First-principles data

QSGW predicts that KInCl4 [I-4, #82] has a calculated electronic band gap of 7.5 eV.
optB88-vdW gives SrCa2Se3 [P-3m1, #164] a ΔEf of -2.3 eV per atom.
hybrid DFT (HSE06) predicts that Ba4BiAsO8 [Cmmm] (-0.75% uniaxial strain along [100]) has a calculated electronic band gap of 2.7 eV.
vdW-DF2 predicts that Li5InF8 [I-4m2, #119] has an electron effective mass m* of 0.79 m₀.
DFT (r2SCAN) predicts that EuAgSeF [P4/nmm] (+2% uniaxial strain along [110]) has a density of states within about 0.2 eV of the Fermi energy of 2.346 states/eV per atom, a spin polarisation in the vicinity of the Fermi level of 99.31 %, a maximum local spin moment of 6.806 μB, a ΔE vs. the undeformed cell of 1.654 meV per atom and a tension-positive uniaxial stress of 1.309 GPa.
evGW@r2SCAN gives SiP [R-3m, #166] a calculated Eg (direct) of 2.955 eV. As measured, SiP (Cmc21) has a band gap of 1.71 eV.
WC predicts that Ba2CN2Cl2 [C2/m, #12] has a ΔEf of -1.6 eV per atom.
DFT (r2SCAN) gives LiTaIrAl [F-43m, #216] (+1.5% biaxial strain in the (001) plane) a min. optical phonon freq. at Γ (imag. as negative) of 162.8 cm^-1, an average high-frequency dielectric constant of 18.69 and a long-wavelength index of refraction (isotropic average) of 4.323.
DFT (PBEsol) gives SrZrP2O8 [C2/m, #12] a VRH shear modulus G of 39.77 GPa, an isotropic Young's modulus in the Voigt–Reuss–Hill (VRH) scheme of 98.68 GPa, a polycrystalline Poisson's ratio ν (Hill average) of 0.240, a vL (polycrystal) of 5.638 km/s and a transverse acoustic velocity vT in polycrystalline form of 3.296 km/s.
DFT (PBEsol) predicts that LuAlTa2O8 [Imm2, #44] has an electron effective mass m* of 0.84 m₀.
PBEsol+D3(BJ) gives Ca3N2 [P63/mmc, #194] a V/N of 18 Å³ per atom.
GW (G₀W₀@HSE06) predicts that ZnAlAsSe [R3m, #160] has a calculated electronic band gap of 2.9 eV.
PET-OMat-S (machine-learned potential) gives YIrAl2 [Cmcm] an incompressibility of 93 GPa.
r2SCAN+rVV10 gives TiNi4Au [F-43m, #216] a ΔEf of -0.3 eV per atom.
hybrid DFT (HSE06) predicts that Mn3AuN [P-4m2, #115] has a net magnetization of 0.0 Bohr magnetons per atom.
DFT (r2SCAN) predicts that Mg6S5Se [C2/m, #12] has a calculated Eg (direct) of 3.328 eV.
DFT (PBEsol) gives BeZnGe2P2As2 [P1, #1] a hole eff. mass (directional harmonic avg.) of 0.266 m₀, a VRH shear modulus G of 51.64 GPa, an isotropic Young's modulus in the Voigt–Reuss–Hill (VRH) scheme of 127.1 GPa, a max. Γ phonon freq. (computed cell) of 568.3 cm^-1, an E_mix (ref. BeGePAs and ZnGePAs, both Cc) of 8.697 meV per atom and a polycrystalline Poisson's ratio ν (Hill average) of 0.231.
DFT (PBEsol) predicts that Ba2CaSe3 [P-3m1, #164] has a calculated electronic band gap of 1.7 eV.
DFT (PBEsol) gives MoRuGe [P-6m2, #187] (remark: without LO-TO splitting) a highest-frequency Γ mode without LO–TO splitting of 294 cm^-1.
GW (G₀W₀@r2SCAN) gives ordered BeCdZn0.5Hg0.5S3 [Cm, #8] (+1.5% shear strain between [100] and [010]) a calculated Eg (direct) of 2.507 eV.
DFT (PBEsol) predicts that NaLiSeO4 [I-4, #82] has a ΔEf of -1.4 eV per atom.
DFT (PBEsol) gives RaHfO3 [Pm-3m, #221] a calculated Eg (direct) of 3.607 eV.
AK13 predicts that KAlSbH [R3m, #160] (remark: doubtful) has an electron effective mass m* of 0.21 m₀.
rev-vdW-DF2 gives GaS [R-3m, #166] (-1% uniaxial strain along [0001]) a ΔE vs. the undeformed cell of 0.421 meV per atom and a tension-positive uniaxial stress of -0.405 GPa.